BaInCuS₃ in Cmcm by DFT (r2SCAN) -> median optical excitation energy 5.351 eV
NpPd₃ in Pm3̄m by DFT (PBEsol) -> V/N 16.9 Å³/atom; vs expt.: volume 16.84 Å³/atom (diffraction)
TaSnPtS₆ in P3m1 by rev-vdW-DF2 -> V/N 20.4 Å³/atom
Sb₂SSeTe in C2/m, biaxial ε∥ = -2%, (100) plane by PBEsol+D3 -> V/N 26.1 Å³/atom
Cu₄CdHgCl₈ in Amm2 by hybrid DFT (HSE06) -> theoretical direct band gap 1.959 eV
Mg₇CdSi₄ in P4̄3m by TPSS (remark: doubtful: it includes the strain energy of another functional's geometry) -> ΔEf -0.11 eV/atom
PtRhNiAl₃ in P4mm, +2.4% [110] uniaxial strain by DFT (r2SCAN) -> mean ε_trans -0.819 %
hexagonal LiO in P6₃/mmc by DFT (r2SCAN) -> theoretical direct band gap 2.770 eV; vs expt.: optical gap 3.0 eV (powder, 295 K, UV/Vis diffuse reflectance)
In₄N₃P in Pm by DFT (r2SCAN) -> unit-cell parameter a 6.015 angstrom, unit-cell edge length b 3.685 angstrom, length of lattice vector c 6.438 angstrom, density ρ 6.194 g cm⁻³, avg. NN distance rNN 2.211 angstrom
Hf₂NbGa in Cmcm by DFT (r2SCAN) -> density ρ 11.39 g cm⁻³, avg. NN distance rNN 2.851 angstrom, unit-cell parameter a 6.372 angstrom, unit-cell edge length b 9.779 angstrom, length of lattice vector c 4.862 angstrom, mean distance d_avg of the 12 nearest atoms from the Ga site 3.004 angstrom
Au₄AgCuAl₂ in R3̄m by SCAN+rVV10 -> DOS within ~0.2 eV of EF 0.249 states/eV per atom
In₅N₂As₂Sb in R3m by DFT (r2SCAN) -> theoretical bandgap energy 0.00 eV